Al$_{8}$Sn [I4/mmm] by r2SCAN+rVV10 → mean atomic volume 17.1 Å3/atom
Ag$_{2}$PdF$_{3}$Br [Amm2] by DFT-r2SCAN → mean atomic volume 18.0 Å3/atom
Pb$_{2}$Hg$_{2}$SeTe$_{3}$ [Cm] by DFT-r2SCAN → mean atomic volume 34.3 Å3/atom
VTe (vanadium monotelluride) [Cmcm], -1.2% [100] uniaxial strain by DFT-PBEsol → mean atomic volume 20.7 Å3/atom; vs experiment: unstrained VTe (P63/mmc): volume 20.61 Å³/atom (diffraction)
Pd$_{2}$Au$_{3}$AgIn$_{3}$ [P$\bar{6}$2m], at a pressure of 2.5 GPa by PET-MAD-S 1.6 (machine-learned potential) → mean atomic volume 18.0 Å3/atom
AgCuSe2 [P21/c] by DFT-PBEsol → mean atomic volume 19.5 Å3/atom
La$_{3}$RuSn [Pm$\bar{3}$m], at a pressure of 1 GPa by SCAN → mean atomic volume 31.1 Å3/atom
Ba$_{2}$InSbP [P2$_{1}$/m], at a pressure of 2 GPa by DFT-PBEsol → mean atomic volume 32.2 Å3/atom
BaPb$_{2}$Te$_{3}$ [P$\bar{3}$m1], +0.5% biaxial strain parallel to (0001) by MACE-MPA-0 (machine-learned potential) → mean atomic volume 38.5 Å3/atom
Cd$_{4}$Se$_{2}$STe [Cm] by DFT-r2SCAN → mean atomic volume 29.5 Å3/atom
rhombohedral perovskite LaCuO$_{3}$, -3% [0001] uniaxial strain by DFT-r2SCAN → mean atomic volume 11.4 Å3/atom; vs experiment: unstrained LaCuO3 (R-3c): volume 11.54 Å³/atom (diffraction)
CdTiSeO$_{6}$ [P$\bar{3}$1c] by DFT-r2SCAN → mean atomic volume 11.6 Å3/atom
MoPtGa [Cmmm], +2% [100] uniaxial strain by r2SCAN+SOC → mean atomic volume 15.2 Å3/atom
GeSn$_{5}$C$_{2}$ [Pm] by DFT-PBEsol → mean atomic volume 21.3 Å3/atom
Sr2YBiO2Te3 [Cm], -2.4% biaxial strain in the (001) plane by DFT-r2SCAN → mean atomic volume 27.2 Å3/atom
RuPd3Ir2Si3 [Imm2] by PET-OMat-S (machine-learned potential) → mean atomic volume 14.4 Å3/atom